crystal, space group, case, theory, remark, result, observed
purple plague (AuAl2), -, "+1.6% biaxial strain in (110), no Poisson relaxation", DFT (PBEsol), without LO-TO splitting, highest optical phonon frequency at Γ 249 cm^-1, -
LuAuGe, "P63mc, #186", -, DFT (PBEsol), doubtful, intrinsic resistivity at 300 K 69.2 μΩ·cm, "resistivity 90 μΩ cm (polycrystal, 300 K)"
hcp Ag, P63/mmc, -, SCC-DFTB (tight binding), -, V/N 19.3 A^3/atom, volume 17.81 Å³/atom (diffraction)
AgIn3, "P-6m2, #187", -, optB88-vdW, -, DOS within ~0.2 eV of EF 0.411 states/eV per atom, -
InAl2P3, "I-4m2, #119", -, DFT (PBEsol), -, E_form -0.44 eV per atom, -
MoSi2-type Ti2Pd, "I4/mmm, #139", -0.75% (001) biaxial strain, MACE-MPA-0 (machine-learned potential), -, min. optical phonon freq. at Γ (imag. as negative) 151.0 cm^-1, -
3C-SiC, F-43m, -, DFT (PBEsol), -, unit-cell edge length a 4.359 Å; density 3.215 g cm⁻³; mean nearest-neighbour distance 1.888 Å; shortest interatomic distance involving Si 1.888 Å, "a = 4.37 Å (zincblende), density 3.17 g/cm³ (β, whiskers)"
Li2ZrN2, "P-3m1, #164", -, MACE-MPA-0 (machine-learned potential), -, V/N 10.4 A^3/atom, -